Computed values

| Crystal | Space group | Theory | Remark | Formation energy [eV per atom] | measured |
|---|---|---|---|---|---|
| Ag4Zr2Se3S3 | Cm, monoclinic | r²SCAN | - | -0.89 | - |
| InGa3P2As2 | R3m, rhombohedral | r²SCAN | - | -0.42 | - |
| SrSi2 | P63/mmc | r²SCAN-L | - | -0.34 | SrSi2 (I41/amd): formation enthalpy -120.9 kJ/mol, or -0.4177 eV/atom (298 K, Knudsen effusion mass spectrometry and weight loss) |
| SSe2 | P41212, tetragonal | HSE | - | 0.42 | - |
| Rb2MgSiTe4 | I-42m, tetragonal | MACE-MPA-0 (machine-learned potential) | - | -0.72 | - |
| AuCu3Zn4 | P4/mmm, tetragonal | r²SCAN | - | -0.13 | - |
| Ca4Cu2SbAsBi2 | Cm, monoclinic | r²SCAN | - | -0.77 | - |
| FeVO4 (iron vanadate) | F222, orthorhombic | HSE | - | -1.98 | FeVO4 (P-1): formation enthalpy -277.72 kcal/mol (298 K) |
| Cu3Rh2Pt | P3m1 | MS2 | - | 0.04 | - |
| LaAgGa2Al | I-4m2 | r²SCAN | - | -0.57 | - |
| K2NaLiTe2 | P-4m2 | PET-MAD-S 1.6 (machine-learned potential) | - | -1.24 | - |
| Ag2B | P-3m1, trigonal | r²SCAN | - | 0.25 | - |
| TiRuNiAl | F-43m, cubic | r²SCAN | - | -0.73 | - |
| Sr2PbSnO6 | P21/c | r²SCAN+rVV10 | - | -2.28 | - |
| NaBa2AgBr6 | R3 | GGA-PBEsol | - | -1.79 | - |
| CaMg5Ge2O2 | Imm2, orthorhombic | DFT-LDA | - | -1.18 | - |
| Mg5Pt3 | Cmmm, orthorhombic | r²SCAN | - | -0.72 | - |
| BaPdInGa | R3m, rhombohedral | GGA-PBEsol | - | -0.55 | - |
| MnFe2Ni | R-3m, rhombohedral | BEEF-vdW | - | 0.13 | - |
| WTiS3Te | P3m1 | HSE06+D3(BJ) | - | -0.97 | - |
| V3Pd | Cmmm, orthorhombic | SevenNet-l3i5 (machine-learned potential) | - | -0.07 | - |
| Au3Ag2Sn | R32 | HSE | - | -0.05 | - |
| Mn2AlGe | I4mm, tetragonal | AM05 | doubtful: it includes the strain energy of another functional's geometry | -0.23 | - |
| Cu4Sb | I4/m, tetragonal | GGA-PBEsol | - | 0.08 | - |